Computed values

## BiSb3Te6 [Pm], sheet, 1 layer
HSE06 hybrid DFT results
electron affinity: 4.15 eV

## LiPd₂Sn, thin (110)-oriented layer, ~9 Å thick
r2SCAN meta-GGA results
calculated band gap: 0.00 eV

## AsCd₂I [P3m1], freestanding sheet, 1-layer slab
HSE06 hybrid DFT results
calculated smallest direct gap: 1.073 eV

## As₂GaIn [P3m1], (112̄0)-oriented surface, 4.2 Å slab
DFT (PBE) results
electron affinity: 3.64 eV

## C₃GeSi₃Sn [P3m1], lead atom occupying a germanium lattice site, 1 out of 4
DFT-LDA results
lattice constant a: 3.297 Å
lattice constant c: 11.79 Å
mean distance from the doped site to its 4 nearest neighbours: 2.717 Å
change in volume per atom: 0.804 %

## strontium digermanide (SrGe₂), thin (112̄0)-oriented layer, ~8 Å thick, outermost Sr replaced by Ca
DFT (PBE) results
calculated band gap: 0.00 eV

## iron phosphorus trisulfide (FePS₃), freestanding sheet
DFT-LDA results
electron affinity: 4.59 eV

## CK [Immm], (100)-oriented surface, 11.7 Å slab
HSE03 results
calculated smallest direct gap: 3.758 eV

## Mg2CdZnO4 [Pm], Ga substituting for Zn, 1 in 4
DFT (PBE) results
lattice constant a: 5.400 Å
lattice constant b: 3.355 Å
lattice constant c: 5.924 Å
mean distance from the doped site to its 4 nearest neighbours: 1.900 Å
change in volume per atom: 0.406 %

## FeB-type LaSi [Pnma], (010) surface, 4.0 Å film
PBE+D4 results
remark: doubtful: it includes the strain energy of another functional's geometry
surface energy: 1.10 J/m2

## Janus SSeSn [P3m1], antimony atom occupying a selenium lattice site, biaxial ε_∥ = +0.75% on (0001), doping level 1/9
DFT-LDA results
remark: doubtful
net spin moment of the cell: 0.000 μB
largest spin moment on one atom: 0.000 μB

## AlN₄Sc₃ [Pm3̄m]
DFT (PBE) results
density: 4.161 g/cm³
mean distance to the nearest neighbour: 2.215 Å
lattice constant a: 4.430 Å
mean distance from Sc to its 6 nearest neighbours: 2.215 Å
mean distance from Al to its 6 nearest neighbours: 2.215 Å

## CaCd₂P₂ [P3̄m1], (112̄0)-oriented surface, 8.6 Å slab
r2SCAN meta-GGA results
electron affinity: 3.39 eV

## NbO₈Ti₂V [P1], neutral oxygen-site vacancy (next to 2 Nb and 1 Ti), periodic cell with 36 atoms
DFT-LDA results
remark: doubtful: the moment doesn't fit the electron count, so bands are partly filled on this k-mesh
net spin moment of the cell: 5.476 μB
largest spin moment on one atom: 1.054 μB

## S₂Se₂TaW [P3m1], antimony atom occupying a tantalum lattice site, 1 out of 4
PBE+rVV10L results
density of states within about 0.4 eV of the Fermi level: 0.242 states/eV per atom

## rock salt rubidium hydride [Fm3̄m], neutral native hydrogen interstitial, periodic cell with 32 atoms
HSE06@PBE results
calculated widest gap near the Fermi level: 2.563 eV
calculated gap between filled and empty levels: 0.996 eV
net spin moment of the cell: 1 μB
largest spin moment on one atom: 0.029 μB
observed: undoped RbH (Fm-3m): optical gap 4.91 eV (at an unstated temperature, by optical transmission)

## N₅Sc₃Y₂ [Immm]
PET-MAD-S 1.6 (machine-learned potential) results
formation energy: -2.06 eV/atom

## GeO₄Ti [P2₁/c], (001)-oriented surface, 9.8 Å slab
HSE06 hybrid DFT results
ionization energy: 7.96 eV

## GeSiCSn [P3m1], (11-20) surface, 7.4 Å film
DFT (PBEsol) results
electron affinity: 4.34 eV

## Ga2TeSe [P3m1], sheet, 2 layers
PBE0@PBE results
remark: doubtful
ionization energy: 6.15 eV

## Al₂GaIn₃P₆ [P3m1], neutral phosphorus-site vacancy (site 3 of 6), periodic cell with 36 atoms
PBEsol+D3(BJ) results
remark: doubtful
net spin moment of the cell: 0.500 μB
largest spin moment on one atom: 0.034 μB

## BiSbTe₃ [R3m], freestanding sheet, 3 ML
PBE+D3(BJ) results
hole mass (harmonic mean over directions): 0.334 m_e

## Li4MgHg3 [Im-3m]
DFT (PBE) results
volume: 18.5 Å³/atom

## potassium fluoride (KF) [Fm3̄m], (110)-oriented surface, 15.0 Å slab
DFT (PBEsol) results
electron affinity: 0.82 eV

## KS₂Sb [C2/c]
r2SCAN meta-GGA results
volume: 29.8 Å³/atom

## TaWTe4 [P-6m2], Br substituting for Te (next to 3 W), under -3% of biaxial strain in the (0001) plane, 6.25% Br
rev-vdW-DF2 results
remark: doubtful: the cells may differ in a second way, such as a distortion that only some of them made, so their differences needn't come from the stated change
lattice constant c: 14.07 Å
change in volume per atom: -1.018 %

## NbO₈TiZr₂ [Pmmm]
MACE-MPA-0 (machine-learned potential) results
elastic Debye temperature: 587.7 K

## HZO (HfZrO₄) [C2/m]
SevenNet-l3i5 (machine-learned potential) results
shear modulus (Hill average): 41.91 GPa
Young's modulus (Hill average): 116.7 GPa
Poisson's ratio (Hill average): 0.392
longitudinal speed of sound in a polycrystal: 6.082 km/s
transverse speed of sound in a polycrystal: 2.566 km/s
elastic Debye temperature: 354.2 K

## VMnP [P4/nmm]
DFT (PBE) results
volume: 12.1 Å³/atom

## MoNbS₄ [P6̄m2], neutral niobium-on-molybdenum antisite defect, periodic cell with 24 atoms
PBE+D3(BJ) results
mean outward shift of the defect site's first shell of neighbours: 0.029 Å
largest shift of a host atom: 0.030 Å

## MoS₂Te₂W [P3m1], phosphorus atom occupying a sulfur lattice site (next to 3 W), x_P = 25%
r2SCAN+rVV10 results
remark: doubtful
net spin moment of the cell: 0.481 μB
largest spin moment on one atom: 0.165 μB

## β-molybdenum digermanide, (001)-oriented surface, 16.4 Å slab
DFT (PBEsol) results
calculated band gap: 0.00 eV
observed: bulk MoGe2 (phase not stated): band gap 0 eV (metallic, no gap)